Computed values

InAl<sub>2</sub>PAs<sub>2</sub> (space group Imm2, orthorhombic); HSE06@PBE; computed minimum direct band gap 2.005 eV
barium calcium tungsten oxide (space group I4/m, tetragonal), (110) plane strained biaxially by +2.4%; WC; computed minimum direct band gap 2.922 eV [measured: unstrained Ba2CaWO6 (I4/m): optical gap 3.6 eV (at room temperature, from the onset of optical absorption)]
Sr<sub>2</sub>MgSn<sub>2</sub>O<sub>7</sub> (space group P-42<sub>1</sub>m, tetragonal); GGA-PBEsol; computed minimum direct band gap 2.277 eV
In<sub>2</sub>AlN<sub>3</sub> (space group P3m1, trigonal), (0001) plane strained biaxially by -2%; GGA-PBE; computed minimum direct band gap 0.223 eV
Ge<sub>5</sub>Si<sub>3</sub> (space group P3m1, trigonal); LDA; computed minimum direct band gap 0.408 eV
SrHgTe<sub>2</sub> (space group R-3m, rhombohedral); GGA-PBE (remark: doubtful: the gap is so narrow that the bands may be crossed or inverted); computed minimum direct band gap 0.330 eV
m-zirconium(IV) oxide; GW (G0W0@PBE); computed minimum direct band gap 5.202 eV [measured: smallest direct gap 5.3 eV (monoclinic, electron energy loss spectroscopy)]
CdMg<sub>3</sub>S<sub>4</sub> (space group P3m1, trigonal); PBE0@PBE; computed minimum direct band gap 4.003 eV